At the DFT-PBEsol level, BaSr2CaSe4 (Cmmm) (+0.75% biaxial strain in the (010) plane) shows a lowest zone-centre optic mode frequency (negative when imaginary) of 62.52 1/cm, a mean high-frequency relative permittivity of 5.553 and a long-wavelength refractive index n_∞ averaged over polarisation directions of 2.356.
At the DFT-PBEsol level, Hf₂SiO (P6₃/mmc) (+1% biaxial strain parallel to (0001)) (remark: without LO-TO splitting) shows an ω_max(Γ) of 454 1/cm.
According to hybrid DFT (HSE06), ScPd₄ZnGa₂ (P4/mmm) has a formation enthalpy of -0.88 eV/atom.
At the DFT-PBEsol level, CsTlO₂ (R3̄m) (-1.5% biaxial strain parallel to (0001)) shows a strain-induced change in total energy of 4.837 meV per atom and a direction-averaged in-plane stress σ_ip (positive for tension) of -2.732 GPa.
At the PBEsol+DMFT level, TaNbGa2 (Pm) shows a largest long-lived d-shell local moment in the paramagnetic state of 0.094 μB, an instantaneous d-shell moment (maximum over sites) of 1.723 μB and a QP mass enhancement of 1.055.
At the DFT-PBEsol level, Sc₂S₂Te (Immm) shows an aggregate shear-wave velocity V_S of 2.883 km s⁻¹ and an elastic-constant Debye temperature T_D of 329.7 K.
According to HSE12, ordered In₀.₂Ga₀.₈P₀.₄As₀.₆ (R3m) has an average volume per atom of 22.8 Å^3/atom.
According to sX-LDA, t-ZrO₂ has a theoretical electronic band gap of 5.59 eV. Measurements on ZrO2 (P42/nmc) find a band gap of 5.8 eV (tetragonal).
At the DFT (r2SCAN) level, B₆O (R3̄m) shows a cell parameter a of 5.377 Å, a c of 12.28 Å, a volumetric mass density of 2.620 g/cc, a mean distance to the closest neighbouring atom of 1.577 Å, a shortest O–X distance (X in the first shell) of 1.491 Å and a maximum first-shell bond length around oxygen of 1.491 Å. In the lab, it shows a = 5.386, c = 12.319 Å (diffraction) and a density of 2.64 g/cm³ (B4C type, powder).
At the HISS+SOC level, ordered InP₀.₂As₀.₂Sb₀.₆ (Imm2) (at p = 1 GPa) shows a theoretical minimum direct band gap of 0.568 eV.
At the B3PW91 level, RbI (P63/mmc) shows a theoretical electronic band gap of 5.19 eV. Experiment gives RbI (Fm-3m) a band gap of 6.37 eV.
At the RS-DDH level, Al3BN4 (P-43m) (at 4.5 GPa) shows a theoretical minimum direct band gap of 5.174 eV.
At the PBEsol+DMFT level, NiPtAl4 (P4/mmm) shows a largest long-lived d-shell local moment in the paramagnetic state of 0.015 μB, an instantaneous d-shell moment (maximum over sites) of 0.934 μB and a QP mass enhancement of 1.030.
According to DFT (LDA), hexagonal GaTe (P6₃/mmc) has a lowest zone-centre optic mode frequency (negative when imaginary) of 23.19 1/cm.
At the DFT-PBEsol level, PbTiO₃ (P2₁/m) (-3% biaxial strain parallel to (100)) shows a static dielectric constant ε_0 of 23.2. When unstrained PbTiO3 (phase not stated) is measured, the static permittivity is 200 (approximate, ceramic with PbTiO3 main phase).
According to RPA@r2SCAN, Ba₂SH₂ (I4/mmm) has a formation enthalpy of -1.30 eV/atom.
According to DFT (LDA), Mg3ZnO4 (C2/m) (+1.6% biaxial strain in the (010) plane, other dimensions held) has a theoretical minimum direct band gap of 3.499 eV.
At the HSE06+D3 level, 1T-PtS2 (P-3m1) (+3.38% shear strain between [1-100] and [0001]) shows a lowest zone-centre optic mode frequency (negative when imaginary) of 325.4 1/cm.
At the DFT (LDA) level, ZnH2CdO2Cl2 (P3m1) shows a mean high-frequency relative permittivity of 3.705, a long-wavelength refractive index n_∞ averaged over polarisation directions of 1.925, a linear birefringence (e-ray index minus o-ray index) of -0.111 and a lowest zone-centre optic mode frequency (negative when imaginary) of 31.70 1/cm.
According to PBEsol0, BiInO3 (Pna21) has a theoretical electronic band gap of 4.82 eV.
At the hybrid DFT (HSE06) level, ordered CsCuS₀.₅Se₀.₅ (Amm2) shows a theoretical electronic band gap of 2.68 eV.
At the AM05 level, Ba₄Zr₃PbO₁₂ (Im3̄m) (uniaxially strained by +1.6% along [111]) shows a theoretical electronic band gap of 2.34 eV.
According to hybrid DFT (HSE06), Sr₂BiSbO₆ (R3̄) has a lowest zone-centre optic mode frequency (negative when imaginary) of 72.62 1/cm.
According to DFT-PBEsol, CaSc₂ZrO₆ (R3) has an elastic modulus C13 of 96.71 GPa, an elastic modulus C33 of 212.3 GPa, an elastic modulus C44 of 71.14 GPa, an isotropic Poisson ratio (VRH) of 0.303, a longitudinal sound velocity v_l (polycrystalline) of 7.748 km s⁻¹ and an aggregate shear-wave velocity V_S of 4.119 km s⁻¹.